Within HSE06, CuPS2 in Pnma, No. 62 (remark: doubtful: the step to a band edge, which was taken from another method's bands, may not hold here) is found to have a calculated Eg (direct) of 1.119 eV.
ScGa2N3 in P63mc, No. 186 was studied in HSE06, where its calculated Eg (direct) equals 3.209 eV.
Within HSE06@PBE, GaCaGeH in P3m1, No. 156 is found to have a calculated Eg (direct) of 1.410 eV.
barium chloride in Pnma, No. 62 (-3.6% biaxial strain in the (001) plane) was studied in PBE+D3(BJ), where its calculated Eg (direct) equals 4.698 eV.
YIn2N3 in P-3m1 (on the lattice of YSc2N3) was studied in HSEsol, where its calculated Eg (direct) equals 2.206 eV.
PbSnSeTe in R3m, No. 160 was studied in rev-vdW-DF2, where its calculated Eg (direct) equals 0.161 eV.
Within PW91, luzonite-type In3GaAs4 in P-43m (-4.5% uniaxial strain along [110], other dimensions held) (remark: doubtful: the gap is so narrow that the bands may be crossed or inverted) is found to have a calculated Eg (direct) of 0.050 eV. Measurements on unstrained In3GaAs4 (alloy, F-43m) find a band gap of 0.57 eV (13 K, photoluminescence).
Within PBEsol, TiP2S6 in Fdd2, No. 43 is found to have a calculated Eg (direct) of 1.413 eV.
Within HSE06@PBE, Ga2AlN3 in I-4m2 (+4.5% shear strain between [100] and [001]) is found to have a calculated Eg (direct) of 3.607 eV. Measurements on Ga2AlN3 (alloy, P63mc) find a band gap of 4.09 eV (film, photoluminescence peak).
Within GW (G0W0 from PBE), cubic lanthanum aluminate in Pm-3m, No. 221 is found to have a calculated Eg (direct) of 4.846 eV. In experiments on LaAlO3 (perovskite, R-3c), the band gap is 5.6 eV.
Zr3Si3N8 in R3 was studied in PBEsol, where its calculated Eg (direct) equals 2.418 eV.
AlGaN2 in P3m1, No. 156 was studied in mBJ, where its calculated Eg (direct) equals 3.429 eV.
Pb2TiSnO6 in Fm-3m (+1% uniaxial strain along [110]) was studied in mBJ, where its calculated Eg (direct) equals 3.182 eV.
Within HSE06@PBE, indium monosulfide in Pnnm, No. 58 is found to have a calculated Eg (direct) of 2.372 eV. Experiment gives InS (Pnnm) a smallest direct gap of 2.58 eV (orthorhombic, single crystal, 10 K, optical absorption).
Within LDA, Zn5S3SeTe in R3m, No. 160 (-1.2% biaxial strain in the (0001) plane) (remark: doubtful: the gap is so narrow that the bands may be crossed or inverted) is found to have a calculated Eg (direct) of 0.133 eV.
Within HSE06@PBE, HgMg2O3 in P-3m1, No. 164 is found to have a calculated Eg (direct) of 2.437 eV.
Within HSE06@PBE, alpha-aluminum fluoride in R-3c, No. 167 (+1.5% shear strain between [1-100] and [11-20]) is found to have a calculated Eg (direct) of 10.24 eV. Measurements on unstrained AlF3 (R-3c) find a band gap of 11.0 eV (approximate value).
Within HSE03, AlInCu2O4 in P-3m1, No. 164 (+1.6% biaxial strain in the (0001) plane) is found to have a calculated Eg (direct) of 3.064 eV.
Within PBE, In2Sc2LaN5 in R3m, No. 160 (on the lattice of YSc2In2N5) is found to have a calculated Eg (direct) of 1.200 eV.
Within r2SCAN, Al3YO6 in R3, No. 146 (+0.8% uniaxial strain along [0001]) is found to have a calculated Eg (direct) of 5.954 eV.
YTaO4 in P-4m2 was studied in rSCAN, where its calculated Eg (direct) equals 3.304 eV. When YTaO4 (C2/c) is measured, the optical gap is 5.0 eV (single crystal, absorption edge from Tauc plots of polarized transmittance).
ε-molybdenum trioxide was studied in LDA, where its calculated Eg (direct) equals 2.394 eV. In the lab, MoO3 (orthorhombic alpha-MoO3, Pnma) shows a smallest direct gap of 3.2 eV (nanostructure, diffuse reflectance spectroscopy).
Within PBE0, lithium zinc niobate in P4322, No. 95 (on the lattice of LiMnNbO4) is found to have a calculated Eg (direct) of 6.466 eV.
Within PBEsol, Ti2SiGeO8 in Imm2, No. 44 (-2% biaxial strain in the (001) plane) is found to have a calculated Eg (direct) of 1.446 eV.
Zr2SrPbO6 in Amm2, No. 38 was studied in PBE0@PBE, where its calculated Eg (direct) equals 5.801 eV.
Within GW (G0W0 from PBEsol), OsGe in P213, No. 198 (on the lattice of OsSi) is found to have a calculated Eg (direct) of 0.635 eV.
A sheet of MoS2 (on the lattice of MoSe2) was studied in HSE03, where its calculated Eg (direct) equals 1.639 eV.
Within HSEsol, Sb4SeTe5 in Cm, No. 8 (at 3 GPa) (remark: doubtful: the gap is so narrow that the bands may be crossed or inverted) is found to have a calculated Eg (direct) of 0.147 eV.
Within GFN1-xTB (tight binding), MoW3Se8 in Imm2, No. 44 (+1% biaxial strain in the (001) plane, other dimensions held) is found to have a calculated Eg (direct) of 1.522 eV.
Within HSE06, Si3Ge5 in Pmm2, No. 25 (-1.5% biaxial strain in the (100) plane) is found to have a calculated Eg (direct) of 0.992 eV.
chalcopyrite ZnSnP2 in I-42d was studied in HSEsol, where its calculated Eg (direct) equals 1.439 eV. In experiments on ZnSnP2 (I-42d), the band gap is 1.45 eV (chalcopyrite, 300 K, direct, undoped).
Within LDA, ZrSSe in P3m1, No. 156 is found to have a calculated Eg (direct) of 1.103 eV.